Calculations on orthorhombic perovskite LaScO3 with GGA-PBEsol yield a ρ_calc of 5.875 g cm⁻³, a nearest-neighbor distance averaged over all atoms of 2.147 Å, a cell length a of 5.773 Å, a b-axis lattice constant of 8.047 Å, a cell length c of 5.642 Å and a minimum pair distance r_min around Sc sites of 2.089 Å. In the lab, it shows a density of 5.786 g/cm³ (perovskite, from unit-cell volume) and a = 5.794, b = 8.095, c = 5.678 Å (295 K, on the paper's own axes). Calculations on Ag2CdSnO4 [P4mm] with rVV10 yield a ρ_calc of 6.659 g cm⁻³, a nearest-neighbor distance averaged over all atoms of 2.210 Å, a cell length a of 4.268 Å, a cell length c of 6.993 Å and a ⟨dNN⟩ (Ag site, 4-fold coordination) of 2.186 Å. Calculations on HfWN2 [P-6m2] with GGA-PBEsol yield a ρ_calc of 15.24 g cm⁻³, a nearest-neighbor distance averaged over all atoms of 2.175 Å, a cell length a of 2.942 Å, a cell length c of 5.675 Å and a ⟨dNN⟩ (W site, 6-fold coordination) of 2.134 Å. Calculations on spinel ZnCr2S4 [Fd-3m] (-2.4% biaxial strain in the (001) plane) with GGA-PBE yield a ρ_calc of 4.015 g cm⁻³, a nearest-neighbor distance averaged over all atoms of 2.346 Å, a shortest Cr nearest-neighbour distance of 2.382 Å, a largest Cr–ligand distance in the first coordination shell of 2.413 Å and a strain along the (001) plane normal of 2.381 %. In the lab, unstrained ZnCr2S4 (kalininite, Fd-3m) shows a density of 4.04 g/cm³. With r²SCAN, we obtain for zinc blende GaN a ρ_calc of 6.078 g cm⁻³, a nearest-neighbor distance averaged over all atoms of 1.951 Å, a cell length a of 4.506 Å and a ⟨dNN⟩ (N site, 4-fold coordination) of 1.951 Å. Measurements on GaN (F-43m) find a density of 6.095 g/cm³ (zincblende) and a = 4.52 Å (3C, 298 K). Calculations on In2CN [R-3m] with GGA-PBEsol yield a ρ_calc of 8.119 g cm⁻³, a nearest-neighbor distance averaged over all atoms of 2.349 Å, a cell length a of 3.306 Å, a cell length c of 33.15 Å and a ⟨dNN⟩ (In site, 6-fold coordination) of 2.356 Å. Calculations on AlSb ((001)-plane biaxial strain: -1.5%) with DFT-LDA yield a ρ_calc of 4.357 g cm⁻³, a nearest-neighbor distance averaged over all atoms of 2.641 Å, a shortest Al nearest-neighbour distance of 2.641 Å, a largest Al–ligand distance in the first coordination shell of 2.641 Å and a strain along the (001) plane normal of 1.524 %. Experimentally, unstrained AlSb (F-43m) has a density of 4.28 g/cm³. Calculations on Pb2OSe [P-4m2] with rev-vdW-DF2 yield a ρ_calc of 8.814 g cm⁻³, a nearest-neighbor distance averaged over all atoms of 2.753 Å, a cell length a of 4.855 Å, a cell length c of 4.072 Å and a ⟨dNN⟩ (Se site, 4-fold coordination) of 2.753 Å. With GGA-PBEsol, we obtain for Nb3W3Co6Pt [Cm] a ρ_calc of 13.28 g cm⁻³, a nearest-neighbor distance averaged over all atoms of 2.467 Å, a cell length a of 8.378 Å, a b-axis lattice constant of 4.798 Å, a cell length c of 9.034 Å and a β (conventional cell) of 108.3 deg. With DFT-LDA, we obtain for CdSiSb2 [P3m1] a ρ_calc of 5.379 g cm⁻³, a nearest-neighbor distance averaged over all atoms of 2.610 Å, a cell length a of 4.343 Å, a cell length c of 7.259 Å and a ⟨dNN⟩ (Sb site, 4-fold coordination) of 2.681 Å. Calculations on ZrSnTe4 [Cmmm] with r²SCAN yield a ρ_calc of 5.755 g cm⁻³, a nearest-neighbor distance averaged over all atoms of 2.893 Å, a cell length a of 9.684 Å, a b-axis lattice constant of 9.903 Å, a cell length c of 4.335 Å and a ⟨dNN⟩ (Te site, 3-fold coordination) of 2.923 Å. With r²SCAN, we obtain for HgS [P63mc] a ρ_calc of 7.378 g cm⁻³, a nearest-neighbor distance averaged over all atoms of 2.571 Å, a cell length a of 4.199 Å, a cell length c of 27.43 Å and a ⟨dNN⟩ (Hg site, 4-fold coordination) of 2.572 Å. Experimentally, HgS (trigonal, red, P3121) has a density of 8.1 g/cm³ (293 K). Calculations on ordered CGe1.5Si3.5 [Cm] with r²SCAN yield a ρ_calc of 3.430 g cm⁻³, a nearest-neighbor distance averaged over all atoms of 2.132 Å, a cell length a of 18.84 Å, a b-axis lattice constant of 3.728 Å, a cell length c of 6.046 Å and a β (conventional cell) of 90.16 deg. Calculations on Cr6AlSi [Pm-3] with GGA-PBE yield a ρ_calc of 6.467 g cm⁻³, a nearest-neighbor distance averaged over all atoms of 2.311 Å, a cell length a of 4.551 Å and a ⟨dNN⟩ (Cr site, 14-fold coordination) of 2.644 Å. With GGA-PBEsol, we obtain for wurtzite MnO (non-spin-polarized) a ρ_calc of 6.742 g cm⁻³ and a nearest-neighbor distance averaged over all atoms of 1.875 Å. In experiments on MnO (manganosite, Fm-3m), the density is 5.44 g/cm³. With rVV10, we obtain for Ge2SbInTe5 [P3m1] a ρ_calc of 6.060 g cm⁻³, a nearest-neighbor distance averaged over all atoms of 3.010 Å, a cell length a of 4.344 Å, a cell length c of 17.10 Å and a ⟨dNN⟩ (In site, 6-fold coordination) of 3.072 Å. As measured, Ge2SbInTe5 (trigonal, P-3m1) has a density of 6.4356 g/cm³ (X-ray density from lattice parameters).